Calculated properties

Calculations on a neutral Ar interstitial in AgTlSnF6 (P312) (27-atom cell) with LMBJ yield a calculated widest gap in the density of states around EF of 4.548 eV and a calculated energy separation between the highest filled and lowest empty states of 4.548 eV.
Calculations on phosphorus-site silicon in BaAs₂P (C2/m, No. 12) (substituted fraction x = 1/8) with HSE06 yield a calculated widest gap in the density of states around EF of 0.834 eV and a calculated energy separation between the highest filled and lowest empty states of 0.000 eV.
Measurements on undoped ZnAgPS4 (phase not stated) find a band gap of 2.76 eV. Calculations on phosphorus-site silicon in ZnAgPS₄ (I4̄, No. 82) (substituted fraction x = 1/5) with PBEsol yield a calculated widest gap in the density of states around EF of 2.329 eV and a calculated energy separation between the highest filled and lowest empty states of 0.000 eV.
Calculations on indium-site silicon (site 1 of 2) in SnIn₂CdO₆ (R3, No. 146) (substituted fraction x = 1/6) with r2SCAN yield a calculated widest gap in the density of states around EF of 1.331 eV and a calculated energy separation between the highest filled and lowest empty states of 0.000 eV.
Experimentally, undoped TeO2 (α, P41212) has an optical gap of 3.75 eV. Calculations on tellurium-site selenium in TeO₂ (C2/c, No. 15) (substituted fraction x = 1/8) with HSE06 yield a calculated widest gap in the density of states around EF of 3.787 eV and a calculated energy separation between the highest filled and lowest empty states of 3.787 eV.
Calculations on tin-site germanium (6-fold site) in Sn₂CaO₄ (Imma, No. 74) (substituted fraction x = 1/8) with rSCAN yield a calculated widest gap in the density of states around EF of 1.723 eV and a calculated energy separation between the highest filled and lowest empty states of 1.723 eV.
With optPBE-vdW, we obtain for tellurium-site iodine (next to 3 Ca and 3 Sr) in Ca₂SrTe₃ (P3̄m1, No. 164) (substituted fraction x = 1/12) a calculated widest gap in the density of states around EF of 1.711 eV and a calculated energy separation between the highest filled and lowest empty states of 0.000 eV.
Calculations on B₂NP (Pmc2₁, No. 26) with r2SCAN+SOC yield a calculated widest gap in the density of states around EF of 1.191 eV and a calculated energy separation between the highest filled and lowest empty states of 1.191 eV.
With HSE06, we obtain for As substituting for P in AgZrPO5 (C2/c) (1 in 4) a calculated widest gap in the density of states around EF of 4.491 eV and a calculated energy separation between the highest filled and lowest empty states of 4.491 eV.
With PBEsol, we obtain for nickel-site niobium in NiBaO₃ (P6₃mc, No. 186) (substituted fraction x = 1/6) a calculated widest gap in the density of states around EF of 0.790 eV and a calculated energy separation between the highest filled and lowest empty states of 0.000 eV.
Calculations on AgC4N3 (Ima2) with DD-RSH-CAM yield a calculated widest gap in the density of states around EF of 6.275 eV and a calculated energy separation between the highest filled and lowest empty states of 6.275 eV.
Calculations on InAl3P4 (R3m) with DD-r2SCANH yield a calculated widest gap in the density of states around EF of 2.102 eV and a calculated energy separation between the highest filled and lowest empty states of 2.102 eV.
With M05, we obtain for Cd₃Mg₃S₅Se (Pm, No. 6) a calculated widest gap in the density of states around EF of 3.751 eV and a calculated energy separation between the highest filled and lowest empty states of 3.751 eV.
Calculations on antimony-site tin (site 4 of 6) in ordered In₀.₆₂₅Al₀.₃₇₅Sb (Amm2, No. 38) (substituted fraction x = 1/16) with LDA yield a calculated widest gap in the density of states around EF of 0.210 eV and a calculated energy separation between the highest filled and lowest empty states of 0.000 eV.
When undoped AgNCO (Cmcm) is measured, the optical gap is 4.0 eV (optical). Calculations on Cr substituting for Ag in AgNCO (Cmcm) (1 in 8) with rVV10 (remark: doubtful: the moment doesn't fit the electron count, so bands are partly filled on this k-mesh) yield a calculated widest gap in the density of states around EF of 0.442 eV and a calculated energy separation between the highest filled and lowest empty states of 0.000 eV.
Calculations on selenium-site antimony (next to 6 Ge) in SnGe₅Se₃Te₃ (Cm, No. 8) (substituted fraction x = 1/9) with r2SCAN+SOC yield a calculated widest gap in the density of states around EF of 0.235 eV and a calculated energy separation between the highest filled and lowest empty states of 0.000 eV.
With r2SCAN0, we obtain for Sb2AsS2 (C2/m) a calculated widest gap in the density of states around EF of 1.410 eV and a calculated energy separation between the highest filled and lowest empty states of 1.410 eV.
In the lab, undoped AlAgO2 (orthorhombic β, Pna21) shows a band gap of 2.95 eV. Calculations on aluminum-site indium in orthorhombic AlAgO₂ (substituted fraction x = 1/8) with HSE06 yield a calculated widest gap in the density of states around EF of 2.134 eV and a calculated energy separation between the highest filled and lowest empty states of 2.134 eV.
Calculations on thallium-site lead (site 1 of 2) in Tl₂RbCsI₄ (P2/m, No. 10) (substituted fraction x = 1/8) with CAM-B3LYP (remark: doubtful) yield a calculated widest gap in the density of states around EF of 3.817 eV.
Calculations on Zn₆BeS₄Te₃ (Cm, No. 8) with M05-2X yield a calculated widest gap in the density of states around EF of 4.295 eV and a calculated energy separation between the highest filled and lowest empty states of 4.295 eV.
Calculations on a neutral Ga vacancy in Ga2Al5BAs8 (Fmm2) (32-atom cell) with r2SCAN yield a calculated widest gap in the density of states around EF of 1.153 eV and a calculated energy separation between the highest filled and lowest empty states of 0.000 eV.
Calculations on In substituting for Cd in Na2YbCdSb2 (Pmc21) (1 in 4) with r2SCAN (remark: 4f levels left out) yield a calculated widest gap in the density of states around EF of 0.494 eV and a calculated energy separation between the highest filled and lowest empty states of 0.000 eV.
Calculations on a neutral Ba vacancy (site 1 of 2) in Ba2NH (R3m) (28-atom cell) with mBEEF yield a calculated widest gap in the density of states around EF of 1.609 eV and a calculated energy separation between the highest filled and lowest empty states of 0.373 eV.
Calculations on cesium-site potassium (site 1 of 2) in RhCs₃F₆ (R3̄, No. 148) (substituted fraction x = 1/9) with M05-2X yield a calculated widest gap in the density of states around EF of 8.995 eV and a calculated energy separation between the highest filled and lowest empty states of 8.995 eV.
With r2SCAN, we obtain for a neutral potassium-site vacancy in Ag₂KRb₃P₂ (Pm, No. 6) (supercell size: 32 atoms) a calculated widest gap in the density of states around EF of 1.419 eV and a calculated energy separation between the highest filled and lowest empty states of 0.000 eV.
In the lab, undoped SnO2 (P42/mnm) shows a band gap of 3.6 eV (bulk). Calculations on tin-site selenium in rutile SnO₂ (P4₂/mnm, No. 136) (substituted fraction x = 1/8) with evGW0@r2SCAN yield a calculated widest gap in the density of states around EF of 3.091 eV and a calculated energy separation between the highest filled and lowest empty states of 3.091 eV.
As measured, undoped Bi2Fe4O9 (Pbam) has a band gap of 2.1 eV (approximate value). Calculations on S substituting for O (site 3 of 4) in Bi2Fe4O9 (Pbam) (1 in 18) with HSE12s (remark: not the ground state) yield a calculated widest gap in the density of states around EF of 3.053 eV, a calculated energy separation between the highest filled and lowest empty states of 3.053 eV, a cell spin magnetic moment of 40 μB and a largest local spin magnetic moment μ_spin of 4.285 μB.
With r2SCAN+D3(BJ), we obtain for a neutral Pd vacancy in K2PdF4 (P4/mmm) (28-atom cell) a calculated widest gap in the density of states around EF of 2.603 eV and a calculated energy separation between the highest filled and lowest empty states of 0.000 eV.
With r2SCAN, we obtain for a neutral lanthanum-site vacancy in AuLaOS (Cmme, No. 67) (supercell size: 32 atoms) a calculated widest gap in the density of states around EF of 1.423 eV and a calculated energy separation between the highest filled and lowest empty states of 0.000 eV.
With r2SCAN+rVV10, we obtain for a neutral Na vacancy (16-fold site) in Na6CoSe4 (P63mc) (44-atom cell) a calculated widest gap in the density of states around EF of 1.182 eV and a calculated energy separation between the highest filled and lowest empty states of 0.000 eV.
When ReSSe (alloy, P-1) is measured, the optical gap is 1.39 eV (exciton peak in optical absorption). With r2SCAN, we obtain for ReSSe (I4̄m2, No. 119) a calculated widest gap in the density of states around EF of 0.586 eV and a calculated energy separation between the highest filled and lowest empty states of 0.586 eV.
With HSE06, we obtain for Mn substituting for V in TiVO3 (R3c) (1 in 8) a calculated widest gap in the density of states around EF of 0.990 eV, a calculated energy separation between the highest filled and lowest empty states of 0.990 eV, a cell spin magnetic moment of 2 μB and a largest local spin magnetic moment μ_spin of 4.478 μB.